trigonal CsCdYF₆ in P312 / PET-MAD-S 1.6 (machine-learned potential) / bulk modulus: 27 GPa
tetragonal HfSiO₄ in I4₁/amd, [110]–[001] shear strain: +4.5% / RS-DDH / calculated band gap: 7.94 eV [experiment: unstrained HfSiO4 (amorphous): band gap = 6.0 eV]
tetragonal CuPN₂ in I-42d, +0.75% uniaxial deformation along [110] / DFT-PBEsol / volume: 9.5 Å³ per atom
monoclinic Zr₂Co₂NiPd in C2/m / HISS (remark: without LO-TO splitting) / highest zone-center phonon frequency: 347 cm⁻¹
tetragonal LaAgMo₂O₈ in I-4, +3% biaxial strain in (001), no Poisson relaxation / r²SCAN+rVV10 / calculated smallest direct gap: 2.934 eV
orthorhombic BeZn₃SeTe₂S in Pmm2 / DFT-PBEsol / hole mass (harmonic mean over directions): 0.251 m_e / shear modulus (Hill average): 30.96 GPa / Young's modulus (Hill average): 79.60 GPa / highest zone-centre vibration of the computed cell: 483.4 cm⁻¹ / energy of mixing from BeZn3SeTe3 and BeZn3SeS3 in the Pmm2 structure: 33.22 meV/atom / Poisson's ratio (Hill average): 0.285
cubic AlN in F-43m, -1% uniaxial deformation along [111] / sX-LDA / calculated smallest direct gap: 5.166 eV [experiment: AlN (F-43m): smallest direct gap = 5.93 eV (film, spectroscopic ellipsometry)]
Lu3SeS2 in P-3m1 / PET-OMAD-S (machine-learned potential) / elastic constant C44: 54.26 GPa / Poisson's ratio (Hill average): 0.348 / longitudinal speed of sound in a polycrystal: 3.619 km/s / transverse speed of sound in a polycrystal: 1.746 km/s / elastic Debye temperature: 215.4 K
Cs3SbS3 in R3m / DFT (LDA) (remark: doubtful: it includes the strain energy of another functional's geometry) / formation energy: -1.03 eV per atom
Rb2NaAuO in P4/mmm / DFT-PBEsol / formation energy: -0.67 eV per atom
NbSiSb in P4/nmm / DFT (r2SCAN) / volume: 18.3 Å³ per atom
tetragonal Fe₃Ni₄Ge in P4/mmm, pressure: 8 GPa / SevenNet-l3i5 (machine-learned potential) (remark: without LO-TO splitting) / highest zone-center phonon frequency: 253 cm⁻¹
orthorhombic Hf₂Nb₂CN₃ in Pmmm / PET-MAD-S 1.6 (machine-learned potential) / lowest optical phonon at the zone centre (negative if imaginary): 67.44 cm⁻¹
rhombohedral Ta₂WAl₃ in R-3m / DFT-PBEsol / elastic constant C33: 336.1 GPa / elastic constant C44: 125.2 GPa / Drude plasma energy (mean over directions): 3.812 eV / Drude plasma energy (in the basal plane): 3.842 eV / Drude plasma energy (along c): 3.751 eV / resistivity times mean free path, ρλ (mean over directions): 13.27 10⁻¹⁶ Ω m²
Ga2PBi in I-42d / PBEsol+D3(BJ) / formation energy: -0.09 eV per atom
monoclinic GaAl₅P₅As in Cm / DFT (r2SCAN) (remark: without LO-TO splitting) / highest zone-center phonon frequency: 449 cm⁻¹
CsScSe2 in R-3m / r²SCAN-L / mean electron effective mass: 0.60 electron masses
trigonal InAl₂N₃ in P3m1, pressure: 4.5 GPa / BLYP / volume: 12.5 Å³ per atom
YCuTe2 in Cm / PET-MAD-S 1.6 (machine-learned potential) / volume: 28.1 Å³ per atom
monoclinic Rb₂Ag₂ThS₄ in C2/m / DFT (r2SCAN) (remark: doubtful) / hole mass (harmonic mean over directions): 0.952 m_e
tetragonal GaAl₂Sb₃ in I-4m2 / DFT-PBEsol (remark: without LO-TO splitting) / highest zone-center phonon frequency: 334 cm⁻¹
monoclinic Na₂CaHfTe₄ in P2/m, pressure: 6 GPa / revM11 / calculated band gap: 4.91 eV
rhombohedral SrHfO₃ in R-3, (0001) biaxial strain, ε = +2% / DFT-PBEsol / volume: 14.9 Å³ per atom
triclinic BaSrAgAuO₄ in P-1 / OFR2 / energy of mixing from Sr2AgAuO4 and Ba2AgAuO4 in the C2/m structure: 2.512 meV/atom